Task: estimate the PET-MAD-S 1.6+D3(BJ) (machine-learned potential) result for AgAuCl$_4$ (silver tetrachloroaurate) in C2/m, No. 12.
Answer: volume per atom 25.5 Å³ per atom
In the lab, AgAuCl4 (C2/c) shows a volume of 24.88 Å³/atom (diffraction).

Task: estimate the DFT-PBEsol result for Ni$_4$Co$_3$ in R3, No. 146.
Answer: density of states within about 0.2 eV of the Fermi energy 1.127 states/eV per atom, spin polarisation of the electronic states near the Fermi level -71.46 % and maximum local spin moment 1.629 μ_B

Q: What does DFT (LDA) give for CuPd$_5$P in P4/mmm, No. 123?
A: The formation enthalpy is -0.31 eV atom⁻¹.

Q: What does PET-OMat-S (machine-learned potential) give for NiRhSi$_3$Ge in P2/m, No. 10?
A: The volume per atom is 14.9 Å³ per atom.

Task: estimate the DFT-PBEsol result for Mn3CoGa4 in P4/mmm.
Answer: unit-cell parameter a 2.722 Å, unit-cell edge length c 13.62 Å, crystal density 8.271 g/cm3, average nearest-neighbor distance 2.552 Å, smallest first-neighbour distance of gallium 2.468 Å and longest Ga–X distance (X = first-shell neighbor) 2.722 Å

Q: What does rVV10 give for C$_4$Cl$_3$CoO$_4$Ge in R3, No. 146 (remark: without LO-TO splitting)?
A: The highest-frequency Γ mode without LO–TO splitting is 2082 cm-1.

Task: estimate the DFT-PBEsol result for Fe$_4$S$_5$ in Cmcm, No. 63.
Answer: density of states within about 0.4 eV of the Fermi energy 0.884 states/eV per atom, spin polarisation of the electronic states near the Fermi level -36.55 % and maximum local spin moment 1.976 μ_B

Q: What does DFT-r2SCAN give for Bi$_2$O$_2$S (bismuth oxysulfide) in Pnnm, No. 58 (under biaxial strain of +1.5% in the (100) plane, other dimensions fixed)?
A: The conduction-band effective mass is 0.22 m₀.

Q: What does WC give for GaAlN2 in C2/m?
A: The directionally averaged hole effective mass (harmonic mean) is 0.640 m₀.

Q: What does DFT-r2SCAN give for Na2ZnSnSe4 in I-42m (at 2 GPa)?
A: The directionally averaged hole effective mass (harmonic mean) is 0.608 m₀.

Task: estimate the BEEF-vdW result for SnPAs$_2$ in R3m, No. 160.
Answer: density of states within about 0.2 eV of the Fermi energy 0.355 states/eV per atom and Fermi velocity averaged over the Fermi surface 5.883 10⁵ m/s

Task: estimate the HISS result for Pd$_3$CaB in Pm-3m, No. 221.
Answer: calculated band gap E$_g$ 0.00 eV

Q: What does DFT-PBEsol give for MnAgO$_2$ in P-1, No. 2?
A: The net spin moment is 0.00 μB/atom.

Task: estimate the DFT-HSE06 result for a sheet of Ge$_2$Bi$_2$S$_5$ (at the lattice parameters of Ge$_2$Bi$_2$Se$_5$).
Answer: E$_{vac}$ − E$_{CBM}$ 5.48 eV

Task: estimate the DFT-PBEsol result for Al$_2$TiLa$_3$O$_9$ in P-3m1, No. 164.
Answer: density of states within about 0.4 eV of the Fermi energy 0.338 states/eV per atom, spin polarisation of the electronic states near the Fermi level 44.41 % and maximum local spin moment 0.511 μ_B

Q: What does DFT-PBEsol give for L10 GaNi$_2$Fe in I4/mmm, No. 139?
A: The density of states within about 0.2 eV of the Fermi energy is 0.810 states/eV per atom, the Fermi velocity averaged over the Fermi surface is 2.890 10⁵ m/s, the spin polarisation of the electronic states near the Fermi level is -55.12 %, the maximum local spin moment is 2.568 μ_B, the MAE per atom (> 0 for easy axis) is 0.020 meV/atom and the K$_u$ is 0.282 MJ/m³.